| Compound | Space group | Case | Method | Remark | Result | lab value |
|---|---|---|---|---|---|---|
| Ga₄LaCa | Imm2 | - | DFT (PBEsol) | without LO-TO splitting | highest phonon wavenumber at q = 0 (without LO–TO splitting) 207 cm⁻¹ | - |
| AlTaCd₂B₈ | P6/mmm | - | DFT (PBEsol) | - | lowest zone-centre optic mode frequency (negative when imaginary) -64.38 cm⁻¹ | - |
| AuNi | P4/nmm | pressure: 4 GPa | DFT (PBEsol) | - | mean atomic volume 13.4 Å³ per atom | - |
| NbAlCa₂O₆ | Fm3̄m | - | r2SCAN+D3(BJ)-ATM | - | computed electronic band gap 3.51 eV | - |
| Al₂CO | R3̄m | pressure: 12 GPa | DFT (r2SCAN) | - | computed min. direct gap 1.446 eV | - |
| Zr₃MgN | Pm3̄m | at the lattice parameters of MgTi₃N | vdW-DF | - | computed electronic band gap 0.00 eV | - |
| CdZnS2 | P-4m2 | +1.6% uniaxial strain along [001] | DFT (r2SCAN) | - | strain-induced change in total energy 0.752 meV atom⁻¹; uniaxial normal stress (compression negative) 0.730 GPa | - |
| ordered Cs₀.₅Rb₀.₅Te | Pmc2₁ | - | DFT (PBEsol) | without LO-TO splitting | highest phonon wavenumber at q = 0 (without LO–TO splitting) 159 cm⁻¹ | - |
| GaZnPdCa | R3m | - | DFT (r2SCAN) | - | D(E) averaged from about 0.2 eV below to about 0.2 eV above EF 0.468 states/eV per atom; mean carrier speed at the Fermi energy 6.374 10⁵ m/s; ħω_p (directional average) 5.735 eV; basal-plane Drude plasma energy ħω_p 6.638 eV; Drude ħω_p (c-axis component) 3.246 eV; bulk resistivity × MFP, directional mean 12.18 10⁻¹⁶ Ω m² | - |
| Ti₂Hf₂O | P4/mmm | - | MGGAC | - | computed electronic band gap 0.00 eV | - |
| RuCrTa₂ | Fm3̄m | - | PBEsol+DMFT | - | max. long-lived d moment (PM state) 0.069 μB; largest instantaneous d-shell magnetic moment 1.793 μB; quasiparticle mass enhancement factor m*/mb 1.106 | - |
| NaRb₂AsF₆ | Fm3̄m | - | N12 | - | static dielectric constant κ 9.6 | - |
| Pb2CuO2F2 | I4/mmm | on the lattice of Ba2CuO2F2 | DFT (PBEsol) | - | lowest zone-centre optic mode frequency (negative when imaginary) -92.92 cm⁻¹ | - |
| HfZrGe2O8 | Cm | on the lattice of HfTiGe2O8 | DFT (r2SCAN) | - | lowest zone-centre optic mode frequency (negative when imaginary) 86.95 cm⁻¹ | - |
| V₂ScYO₈ | I4̄m2 | - | mBJ | - | computed electronic band gap 3.65 eV | - |
| Sn₃In₅Ni₄ | P4̄3m | - | SOGGA | - | formation energy per atom -0.24 eV/atom | - |
| Y₆CN₂O₃ | C2/m | - | hybrid DFT (HSE06) | - | D(E) averaged from about 0.4 eV below to about 0.4 eV above EF 0.173 states/eV per atom; enthalpy of mixing ΔH_mix from the R3̄m end members Y₂NO and Y₂CO -32.17 meV atom⁻¹ | - |
| B₃N₂P | C222 | - | DFT (r2SCAN) | - | formation energy per atom -0.55 eV/atom | - |
| Rh2O3(II)-type In₂O₃ | - | under biaxial strain of +4.5% in the (001) plane | DFT (r2SCAN) | - | strain-induced change in total energy 43.67 meV atom⁻¹; average in-plane normal stress (+ tensile, − compressive) 11.90 GPa | - |
| Ag2HgPbSTe3 | Cm | - | PET-OMAD-S (machine-learned potential) | - | mean atomic volume 31.1 Å³ per atom | - |
| CsHS₃ | P2₁ | - | DFT (r2SCAN) | - | average electron effective mass 1.09 m_e | - |
| B5N2P2As | Cm | - | SevenNet-l3i5 (machine-learned potential) | doubtful: it relaxed to a cell whose proportions differ from the given one's by over 8% | B0 191 GPa | - |
| PtRh₂Co | I4̄m2 | - | SCAN | - | D(E) averaged from about 0.2 eV below to about 0.2 eV above EF 1.105 states/eV per atom; mean carrier speed at the Fermi energy 3.124 10⁵ m/s; spin polarisation in the vicinity of the Fermi level -18.15 %; highest spin moment of any atom 2.164 μB | - |
| CuSr | R3̄m | -1% [0001] uniaxial strain | r2SCAN+SOC | - | mean atomic volume 30.9 Å³ per atom | - |
| Cd₃SSeTe | Cm | - | DFT (PBEsol) | - | lowest zone-centre optic mode frequency (negative when imaginary) 37.48 cm⁻¹ | - |
| SnHf₂Se₄Te₂ | P3m1 | - | rVV10 | - | mean atomic volume 28.4 Å³ per atom | - |
| GaAs | P42/mnm | +3.6% biaxial strain in the (001) plane | AM05 | - | mean atomic volume 25.4 Å³ per atom | unstrained GaAs (F-43m): volume 22.59 Å³/atom (diffraction) |
| LaSH | P6₃/mmc | - | MVS | - | average electron effective mass 0.42 m_e | - |
| CrB-type CoY | Cmcm | - | DFT (r2SCAN) | - | lattice parameter a 4.613 angstrom; unit-cell edge length b 7.986 angstrom; c lattice constant 4.520 angstrom; theoretical density 5.897 g/cm3; mean NN distance 2.576 angstrom; mean interatomic distance between yttrium and its 6 nearest neighbouring atoms 2.892 angstrom | a = 4.106, b = 10.358, c = 3.906 Å (single-crystal and powder diffraction, on the paper's own axes) |
| Mg₃BN₃ | P4/mmm | under biaxial strain of +1% in the (001) plane | hybrid DFT (HSE06) | - | computed electronic band gap 1.15 eV | - |
| Nb₂WTaC₄ | Pmm2 | at the lattice parameters of TaWMo₂C₄ | DFT (PBEsol) | - | D(E) averaged from about 0.2 eV below to about 0.2 eV above EF 0.587 states/eV per atom | - |
| Ag₂Au₂ZrScMg₂ | P4̄m2 | - | PET-OMat-S (machine-learned potential) | - | B0 90 GPa | - |